DFT results

wurtz-stannite GaCd2AgS4 / r2SCAN+D3 / average volume per atom 23 Å^3/atom [expt.: volume 23.30 Å³/atom (293 K, diffraction)]
α-manganese arsenide / rev-vdW-DF2 / average volume per atom 15 Å^3/atom [expt.: MnAs (Pnma): volume 16.73 Å³/atom (diffraction)]
Al5Co2 in P63/mmc / optB86b-vdW / average volume per atom 14 Å^3/atom [expt.: volume 13.67 Å³/atom (diffraction)]
L12 TaRh3 in Pm-3m / GGA-PBE / average volume per atom 15 Å^3/atom [expt.: volume 14.38 Å³/atom (diffraction)]